Simulation summary

Q: What does HSE06 give for a neutral Sn vacancy in Si5Ge4Sn (C2) (40-atom cell)?
A: The calculated widest band gap in the vicinity of the Fermi level is 0.313 eV and the calculated energy gap between occupied and unoccupied states is 0.000 eV.

Task: estimate the B3LYP result for a barium atom occupying a strontium lattice site (15-fold site) in strontium orthogermanate (Ama2, no. 40) (1 in every 8 substituted).
Answer: calculated widest band gap in the vicinity of the Fermi level 5.264 eV and calculated energy gap between occupied and unoccupied states 5.264 eV

Q: What does PBEsol give for a cobalt atom occupying an aluminum lattice site in AlRbC2O6 (R-3, no. 148) (1 in every 4 substituted)?
A: The calculated widest band gap in the vicinity of the Fermi level is 2.078 eV and the calculated energy gap between occupied and unoccupied states is 0.168 eV.

Task: estimate the vdW-DF3-opt1 result for a sheet of SiAs2.
Answer: calculated widest band gap in the vicinity of the Fermi level 1.439 eV and calculated energy gap between occupied and unoccupied states 1.439 eV

Task: estimate the r2SCAN result for Hg substituting for Ga (site 3 of 6) in Ga6AlP6As (R3m) (1 in 18).
Answer: calculated widest band gap in the vicinity of the Fermi level 1.308 eV and calculated energy gap between occupied and unoccupied states 0.000 eV

Task: estimate the HISS result for S substituting for Se (site 2 of 3) in Na2GeSe3 (P21/c) (1 in 12).
Answer: calculated widest band gap in the vicinity of the Fermi level 3.239 eV and calculated energy gap between occupied and unoccupied states 3.239 eV
In the lab, undoped Na2GeSe3 (P21/c) shows a band gap of 2.6 eV (absorption edge in optical transmission).

Task: estimate the PBEsol+D3(BJ) result for a silicon atom occupying an arsenic lattice site (site 1 of 2) in Ga5InP3As3 (Pmm2, no. 25) (1 in every 6 substituted).
Answer: calculated widest band gap in the vicinity of the Fermi level 0.556 eV and calculated energy gap between occupied and unoccupied states 0.000 eV

Task: estimate the HSE06 result for Mg2Cd3Zn3O8 (Pm).
Answer: calculated widest band gap in the vicinity of the Fermi level 2.046 eV and calculated energy gap between occupied and unoccupied states 2.046 eV

Task: estimate the LDA result for BeP2 (C2/c).
Answer: calculated widest band gap in the vicinity of the Fermi level 0.802 eV and calculated energy gap between occupied and unoccupied states 0.802 eV

Task: estimate the LAK result for SnPb2S2Te (P-3m1, no. 164).
Answer: calculated widest band gap in the vicinity of the Fermi level 0.923 eV and calculated energy gap between occupied and unoccupied states 0.923 eV

Task: estimate the DD-RSH-CAM result for a tin atom occupying a vanadium lattice site in VLiN2 (I-42d, no. 122) (1 in every 10 substituted) (remark: doubtful: the k-mesh, or the interpolation on it, may be too coarse).
Answer: calculated widest band gap in the vicinity of the Fermi level 2.152 eV and calculated energy gap between occupied and unoccupied states 0.286 eV

Q: What does HSE06 give for cubic antiperovskite Na3TeH?
A: The calculated widest band gap in the vicinity of the Fermi level is 3.533 eV and the calculated energy gap between occupied and unoccupied states is 3.533 eV.

Q: What does evGW0@r2SCAN give for a neutral chromium monovacancy in disodium chromate (I-42m, no. 121) (supercell of 28 atoms)?
A: The calculated widest band gap in the vicinity of the Fermi level is 5.994 eV and the calculated energy gap between occupied and unoccupied states is 5.994 eV.

Task: estimate the HSE06 result for LaKSiSe4 (P21, no. 4).
Answer: calculated widest band gap in the vicinity of the Fermi level 3.142 eV and calculated energy gap between occupied and unoccupied states 3.142 eV

Q: What does r2SCAN+rVV10 give for GeSi5 (P-6m2, no. 187)?
A: The calculated widest band gap in the vicinity of the Fermi level is 0.530 eV and the calculated energy gap between occupied and unoccupied states is 0.530 eV.

Task: estimate the HSE06 result for a neutral Ca vacancy in CaMg2S3 (P-3m1) (24-atom cell) (remark: doubtful: the moment doesn't fit the electron count, so bands are partly filled on this k-mesh).
Answer: calculated widest band gap in the vicinity of the Fermi level 3.765 eV, calculated energy gap between occupied and unoccupied states 0.000 eV, total spin moment m_s of the cell 1.485 μ_B and max. atomic spin moment m_s 0.141 μ_B

Q: What does HSE06 give for InGa7AsP7 (Pm) (middle pair)?
A: The calculated widest band gap in the vicinity of the Fermi level is 2.023 eV and the calculated energy gap between occupied and unoccupied states is 2.023 eV.

Q: What does DD-PBE0 give for a selenium atom occupying an oxygen lattice site (site 3 of 3) in MoSr3O6 (P21/c, no. 14) (1 in every 24 substituted)?
A: The calculated widest band gap in the vicinity of the Fermi level is 3.680 eV and the calculated energy gap between occupied and unoccupied states is 3.680 eV.

Task: estimate the DD-r2SCANH result for a platinum atom occupying a palladium lattice site in half-Heusler PdZrGe (F-43m, no. 216) (1 in every 16 substituted).
Answer: calculated widest band gap in the vicinity of the Fermi level 0.927 eV and calculated energy gap between occupied and unoccupied states 0.927 eV

Task: estimate the GAM result for a neutral sulfur antisite on the selenium site (3-fold site) in a sheet of Sb6S4Se2Te3 (supercell of 30 atoms).
Answer: calculated widest band gap in the vicinity of the Fermi level 0.774 eV and calculated energy gap between occupied and unoccupied states 0.774 eV

Q: What does HISS give for a tellurium atom occupying a mercury lattice site in wurtz-stannite HgCu2SiS4 (1 in every 4 substituted)?
A: The calculated widest band gap in the vicinity of the Fermi level is 1.192 eV, the calculated energy gap between occupied and unoccupied states is 1.192 eV, the total spin moment m_s of the cell is 2 μ_B and the max. atomic spin moment m_s is 0.629 μ_B.

Task: estimate the r2SCAN+rVV10 result for a neutral bromine monovacancy in ReRb2Br6 (Fm-3m, no. 225) (supercell of 36 atoms) (remark: not the ground state).
Answer: calculated widest band gap in the vicinity of the Fermi level 0.757 eV and calculated energy gap between occupied and unoccupied states 0.757 eV

Task: estimate the r2SCAN+D3(BJ) result for CdIn7Se8 (Cm) (far pair).
Answer: calculated widest band gap in the vicinity of the Fermi level 0.438 eV and calculated energy gap between occupied and unoccupied states 0.000 eV

Task: estimate the HSE06 result for Mg3Cd2Zn3S8 (Pm).
Answer: calculated widest band gap in the vicinity of the Fermi level 2.971 eV and calculated energy gap between occupied and unoccupied states 2.971 eV